Na2SnMoO6 [#148] was studied in GGA-PBEsol, where its calculated smallest valence-to-conduction band gap at the same k-point equals 2.505 eV. Within PBE+D3(BJ), Bi3Te2Se [P3m1] (-1.6% biaxial strain in the (0001) plane) is found to have an a-axis length of 4.294 angstrom, a cell length c of 23.73 angstrom, a ρ_calc of 8.422 g/cm3, an average nearest-neighbor distance ⟨dNN⟩ of 3.025 angstrom, a shortest center-to-vertex distance in the Te coordination polyhedron of 3.045 angstrom and a maximum distance from Te to its first-shell neighbors of 3.468 angstrom. Within TPSS, a sheet of NiBr2 (on the lattice of NiCl2) is found to have a maximum site-projected spin moment of 1.406 μB. In experiments on unstrained Fe0.5Ni0.5 (alloy, Fm-3m), the ordered moment is 2.6 μB (for Fe, neutron diffraction and magnetometry). L10 NiFe [#123] (under biaxial strain of -4.5% in the (001) plane) was studied in GGA-PBE, where its mean density of states in a window of roughly ±0.2 eV centred on EF equals 0.741 states/eV per atom, its mean Fermi velocity ⟨vF⟩ equals 4.067 10⁵ m/s, its near-EF spin polarization equals -17.59 %, its maximum site-projected spin moment equals 2.346 μB, its E_strained − E_unstrained equals 44.85 meV/atom and its average of the two in-plane principal stresses (tension taken as positive) equals -14.90 GPa. In the lab, RuAl (Pm-3m) shows a volume of 13.39 Å³/atom (diffraction). B2 RuAl [#221] was studied in GGA-PBE, where its V/N equals 13.5 Å³ per atom. Ga3AlP3As [#156] was studied in GGA-PBEsol, where its V/N equals 20.8 Å³ per atom. BaCl2 [#62] (under biaxial strain of -2.25% in the (100) plane) was studied in DFT-LDA, where its mh* (harmonic average over directions) equals 1.149 m_e. Within WC, TaBi2SbO10 [P4mm] (at 1.5 GPa) is found to have a calculated electronic band gap of 0.00 eV. Within PET-OMat-S (machine-learned potential), WCo4Ni3 [#115] is found to have a bulk modulus of 207 GPa. Within GGA-PBE, Pb2ZrHfO6 [Pmm2] (+1.6% uniaxial strain along [001]) is found to have an a-axis length of 4.137 angstrom, a b of 8.278 angstrom, a cell length c of 4.333 angstrom, a ρ_calc of 8.729 g/cm3, an average nearest-neighbor distance ⟨dNN⟩ of 2.144 angstrom and a shortest center-to-vertex distance in the O coordination polyhedron of 1.979 angstrom. When Mg2Sn (Fm-3m) is measured, the band gap is 0.21 eV (antifluorite, 298 K). antifluorite Mg2Sn [Fm-3m] was studied in GW (G0W0 from PBE), where its calculated electronic band gap equals 0.24 eV. In experiments on TaN (phase not stated), the formation enthalpy is -252.4 kJ/mol, or -1.308 eV/atom (298 K). Within GGA-PBEsol, TaN [#186] is found to have a formation energy per atom of -0.88 eV/atom. Within GGA-PBEsol, NiCo2S4 [#227] (under biaxial strain of -3.6% in the (110) plane) is found to have a mean density of states in a window of roughly ±0.4 eV centred on EF of 0.490 states/eV per atom and an average of the two in-plane principal stresses (tension taken as positive) of -9.969 GPa. Mo4AlSe8 [#216] was studied in GGA-PBEsol (remark: doubtful), where its mean density of states in a window of roughly ±0.4 eV centred on EF equals 0.377 states/eV per atom and its near-EF spin polarization equals -20.44 %. Rb2Zr2O5 [#123] was studied in GGA-PBEsol, where its V/N equals 16.5 Å³ per atom. Within PET-OMat-S (machine-learned potential), Re4S4Se3Te [P3m1] (remark: doubtful: it includes the strain energy of another functional's geometry) is found to have a formation energy per atom of -0.12 eV/atom. Within PET-OMAD-S (machine-learned potential), Mg2AuAg [Fm-3m] (+1.5% biaxial strain in the (111) plane) is found to have a V/N of 17.8 Å³ per atom. AuIn2Sn2Sb [#160] was studied in r2SCAN meta-GGA, where its a-axis length equals 4.521 angstrom, its cell length c equals 28.18 angstrom, its ρ_calc equals 7.846 g/cm3, its average nearest-neighbor distance ⟨dNN⟩ equals 2.895 angstrom, its shortest center-to-vertex distance in the Sn coordination polyhedron equals 2.790 angstrom and its maximum distance from Sn to its first-shell neighbors equals 3.342 angstrom. Within GGA-PBE, TiMo2NiGe8 [#6] (under biaxial strain of -2% in the (010) plane) is found to have a maximum distance from Ti to its first-shell neighbors of 2.724 angstrom and an out-of-plane strain ε⊥ for the (010) orientation of 1.515 %. Mg3SSe2 [I-4m2] was studied in optB88-vdW, where its bulk modulus equals 50 GPa. Au4SnSb [#146] (under 2 GPa pressure) was studied in r2SCAN meta-GGA, where its calculated electronic band gap equals 0.00 eV. Sb4Se2STe3 [Cm] was studied in PET-MAD-S 1.6 (machine-learned potential), where its V/N equals 31.1 Å³ per atom. PbSnS2 [#99] was studied in rev-vdW-DF2, where its calculated smallest valence-to-conduction band gap at the same k-point equals 0.655 eV. Within GGA-PBE, ScGaO3 [#8] is found to have an average Sc-site bond length (first coordination sphere) of 2.091 angstrom. When Rb2PtI6 (Fm-3m) is measured, the band gap is 1.33 eV (powder). Rb2PtI6 [#225] was studied in GGA-PBEsol, where its calculated smallest valence-to-conduction band gap at the same k-point equals 0.378 eV. When SnTe (Fm-3m) is measured, the volume is 31.55 Å³/atom (diffraction). rock-salt SnTe [Fm-3m] was studied in GGA-PBEsol, where its V/N equals 30.9 Å³ per atom. Bi2Os2O7 [#227] (under biaxial strain of -0.75% in the (001) plane) was studied in GGA-PBEsol, where its V/N equals 12.5 Å³ per atom. ScLuTa2O8 [P2] (-1.5% uniaxial strain along [001]) was studied in GGA-PBE, where its a-axis length equals 4.969 angstrom, its b equals 5.809 angstrom, its cell length c equals 5.137 angstrom, its ρ_calc equals 7.954 g/cm3, its average nearest-neighbor distance ⟨dNN⟩ equals 1.974 angstrom and its shortest center-to-vertex distance in the O coordination polyhedron equals 1.902 angstrom. Within GGA-PBE, Li2TaNbO6 [#148] (under biaxial strain of +1.2% in the (0001) plane) is found to have a V/N of 11.0 Å³ per atom. Within PET-OMat-S (machine-learned potential), In4GaAsSb4 [#166] (under 0.5 GPa pressure) is found to have a V/N of 26.6 Å³ per atom. Ga4TeSeS2 [#6] was studied in PBEsol+SOC, where its average electron effective mass equals 0.32 m_e. NbW2MoS8 [P3m1] (+1.6% biaxial strain in the (0001) plane, other dimensions held) was studied in PBE+D3(BJ), where its average nearest-neighbor distance ⟨dNN⟩ equals 2.431 angstrom, its shortest center-to-vertex distance in the S coordination polyhedron equals 2.419 angstrom and its maximum distance from S to its first-shell neighbors equals 2.452 angstrom.